First-principles data

We ran HSE03 on a nanosheet of HgPbSe2 (biaxially strained in plane by +0.75%) (remark: doubtful) and found that its E_vac − E_VBM is 6.38 eV.
When TaMo in Cmmm is calculated with DFT (PBE), the density is 13.61 g/cc, the avg. NN distance r_NN is 2.761 Å, the cell length a is 3.232 Å, the b-axis lattice constant is 4.668 Å, the length of lattice vector c is 4.477 Å and the ⟨d⟩ from the Mo site to its 8 NNs is 2.800 Å.
We ran DFT (PBEsol) on MnFePtNi in Pmmm and found that its net magnetization is 1.79 μ_B/atom.
When rhombohedral In2ScYN4 in #166 (R-3m ordered phase, 33% dissimilar pairs) is calculated with PET-MAD-S 1.6 (machine-learned potential), the E_form is -1.01 eV atom⁻¹.
We ran DFT (LDA) on Si2SeCTe5 in P3m1 (at 2 GPa) and found that its volume is 22.8 Å³/atom.
When tetragonal MnTiZn2O6 in #123 is calculated with DFT (LDA) (remark: not the ground state), the volume is 10.1 Å³/atom.
We ran GFN1-xTB (tight binding) on hexagonal InN and found that its Voigt–Reuss–Hill shear modulus is 28.57 GPa, its E_Hill is 76.27 GPa, its C11 is 118.8 GPa, its C12 is 56.96 GPa, its C13 is 52.34 GPa and its C33 is 131.0 GPa. When it is measured, the C12 is 104 GPa (wurtzite, 300 K). When InN (P63mc) is measured, the C11 is 225 GPa (film, grazing-incidence inelastic x-ray scattering), the C13 is 108 GPa (film, grazing-incidence inelastic x-ray scattering) and the C33 is 265 GPa (film, grazing-incidence inelastic x-ray scattering).
When tetragonal Pb4Pt in #125 is calculated with EAM (force field) (remark: doubtful: it relaxed to a cell whose proportions differ from the given one's by over 8%), the volume is 29.1 Å³/atom. In experiments on it, the volume is 26.55 Å³/atom (diffraction).